Within vdW-DF, CaCu5-type LaNi5 (P6/mmm) (at 8 GPa) is found to have a volume of 14.2 Å³ per atom. Experimentally, LaNi5 (P6/mmm) at ambient pressure has a volume of 14.46 Å³/atom (diffraction).
Within DFT (PBE), monoclinic KBTe₂ (Cm) (at 5 GPa) is found to have a volume of 26.8 Å³ per atom.
Cs4BaBr6 (R-3c) (+1.2% uniaxial strain along [11-20]) was studied in PET-MAD-S 1.6 (machine-learned potential), where its volume equals 46.0 Å³ per atom.
Within PET-OMat-S (machine-learned potential), tetragonal FePt₂ (I4/mmm) is found to have a volume of 14.5 Å³ per atom.
rock-salt SiC (Fm-3m) was studied in DFT (PBE), where its volume equals 8.3 Å³ per atom. Experiment gives SiC (R3m) a volume of 10.33 Å³/atom (diffraction).
Within DFT (PBEsol), TiWO5 (Pmc21) is found to have a volume of 15.9 Å³ per atom.
Ni2Ga (Cmmm) was studied in DFT (PBEsol), where its volume equals 11.6 Å³ per atom.
Within DFT (PBE), orthorhombic HfWO₅ (Pmn2₁) is found to have a volume of 14.6 Å³ per atom.
HgMgSe2 (P3m1) (P3m1 order with 12% unlike pairs) was studied in r2SCAN meta-GGA, where its volume equals 27.9 Å³ per atom.
hexagonal KZnCO₃F (P-6m2) was studied in r2SCAN meta-GGA, where its volume equals 12.5 Å³ per atom. Experimentally, KZnCO3F (P-6c2) has a volume of 13.02 Å³/atom (293 K, diffraction).
trigonal Ga₃AlAs₄ (P3m1) (+1% biaxial strain in the (0001) plane) was studied in DFT (PBEsol), where its volume equals 23.4 Å³ per atom.
Within rev-vdW-DF2, tetragonal ZrSiTe (P4/nmm) is found to have a volume of 22.4 Å³ per atom. Experimentally, it has a volume of 21.58 Å³/atom (diffraction).
Within PET-OMAD-S (machine-learned potential), orthorhombic NaMgVO₄ (Cmcm) (+2% uniaxial strain along [001]) is found to have a volume of 12.0 Å³ per atom.
Within DFT (PBE), V3Fe2Si (Fd-3m) is found to have a volume of 12.3 Å³ per atom.
orthorhombic MgZn₂O₃ (Cmc2₁) (Cmc21 order with 56% unlike pairs) was studied in DFT (PBE), where its volume equals 12.3 Å³ per atom.
tetragonal SrTaRu₂Si₂ (P4mm) was studied in DFT (PBE), where its volume equals 20.2 Å³ per atom.
Within DFT (PBEsol), cubic perovskite CsCdF3 (Pm-3m) (+1% biaxial strain in the (001) plane) is found to have a volume of 17.9 Å³ per atom.
rhombohedral GeSb₂S₄ (R3m) was studied in rVV10, where its volume equals 24.3 Å³ per atom.
Within DFT (PBEsol), rhombohedral HfZr₃O₈ (R-3m) is found to have a volume of 10.8 Å³ per atom.
Within DFT (PBEsol), cubic La₂FeTiS₆ (Fm-3m) (at 6 GPa) is found to have a volume of 17.8 Å³ per atom.
cubic Sn₅C₃ (P-43m) was studied in BLYP, where its volume equals 22.9 Å³ per atom.
rhombohedral ScInGa₂O₆ (R3) (-1% biaxial strain in the (0001) plane) was studied in PET-OMAD-S (machine-learned potential), where its volume equals 10.7 Å³ per atom.
Within r2SCAN meta-GGA, tetragonal CuGaSe₂ (P4/mmm) is found to have a volume of 18.3 Å³ per atom. In experiments on CuGaSe2 (I-42d), the volume is 21.76 Å³/atom (293 K, diffraction).
monoclinic PdMoSe₄ (P2/m) was studied in rev-vdW-DF2, where its volume equals 20.9 Å³ per atom.
Within optB88-vdW, monoclinic Ti₃CN₂ (C2/m) is found to have a volume of 9.8 Å³ per atom.
trigonal LaLuO₃ (P3m1) (-0.75% biaxial strain in the (0001) plane) was studied in PW91, where its volume equals 14.8 Å³ per atom.
NiSi2 (Fm-3m) was studied in DFT (PBEsol), where its volume equals 13.0 Å³ per atom. Experiment gives it a volume of 13.17 Å³/atom (diffraction).
Within DFT (PBEsol), orthorhombic CaBr₂ is found to have a volume of 32.0 Å³ per atom. Experiment gives CaBr2 (Pnnm) a volume of 32.74 Å³/atom (diffraction).
Within PET-OMAD-S (machine-learned potential), rhombohedral Sc₂YInO₆ (R3) (+1.5% biaxial strain in the (0001) plane) is found to have a volume of 12.6 Å³ per atom.
Within PET-OMat-S (machine-learned potential), half-Heusler HfPtGe is found to have a volume of 19.6 Å³ per atom.
Within DFT (PBE), trigonal KAgBr₂ (P-3m1) is found to have a volume of 30.5 Å³ per atom.
γ-MgH₂ (Pbcn) (-1% biaxial strain in the (001) plane) was studied in DFT (PBE), where its volume equals 9.9 Å³ per atom. When unstrained MgH2 (P42/mnm) is measured, the volume is 10.27 Å³/atom (diffraction).